Sn$_{8}$Co$_{7}$ (P2/m, No. 10) by r2SCAN -> logarithmic volume derivative of the magnetic moment 0.98, bulk modulus of elasticity 113 GPa
PdNi$_{2}$Cr (P4/mmm, No. 123) by r2SCAN -> saturation magnetisation μ_0M_s 0.19 T, spin polarization of the density of states at the Fermi level -15 %
β-molybdenum monoboride by r2SCAN -> EFG V$_{zz}$ (Mo) 1.58 ×10²¹ V/m², quadrupole asymmetry parameter for molybdenum 0.36, absolute value of eQV_zz/h at the molybdenum nucleus 0.840 MHz, Mo NQR frequency ν$_{NQR}$ (highest line) 0.246 MHz, EFG V$_{zz}$ (B) -0.18 ×10²¹ V/m², quadrupole asymmetry parameter for boron 0.43
MgAg2Au3 (Cmmm) by r2SCAN -> calculated E$_{g}$ (with SOC) 0.00 eV
Mg$_{3}$Si$_{2}$As$_{4}$ (C2/c, No. 15) by r2SCAN -> C46 -2.5 GPa
TiAgTlF$_{6}$ (P3, No. 143) by r2SCAN -> absolute value of eQV_zz/h at the titanium nucleus 2.89 MHz, Ti NQR frequency ν$_{NQR}$ (highest line) 0.619 MHz
Ga$_{3}$AgMg$_{2}$ (Fmmm, No. 69) by r2SCAN -> DOS(E$_{F}$) 0.32 per eV per atom
SnGaIn (I4mm, No. 107) by r2SCAN -> density of states at the Fermi level with spin-orbit coupling 0.41 per eV per atom
Al$_{2}$PtCo (P4/mmm, No. 123) by r2SCAN -> magnetization M 0.22 μB/atom
Ba2Ag3GaAl4 (P-4m2) by r2SCAN -> intraband plasma frequency 4.27 eV, rms band velocity at the Fermi level 5.56 ×10⁵ m/s, ρ·λ 15.8 ×10⁻¹⁶ Ω m², lowest Drude plasma frequency 2.84 eV, highest plasma frequency ω$_{p}$ in any direction 4.82 eV, best-axis ρλ 12.4 ×10⁻¹⁶ Ω m²
tetragonal SnTiO$_{3}$ by r2SCAN -> G 40.7 GPa, E 103 GPa, Poisson's ratio ν 0.27, crystallographic density D$_{x}$ 5.37 g/cm³, bulk modulus of elasticity 57.7 GPa, elastic anisotropy (universal index) 2.9 [lab value: SnTiO3 (R-3): bulk modulus = 23 GPa (synchrotron powder diffraction in a diamond anvil cell to 19 GPa)]
Ba2Pt3AuZn4 (P-4m2) by r2SCAN -> imaginary part of the dielectric constant due to interband transitions at 3 eV 9.3, imaginary part of the dielectric constant due to interband transitions at 5 eV 4.5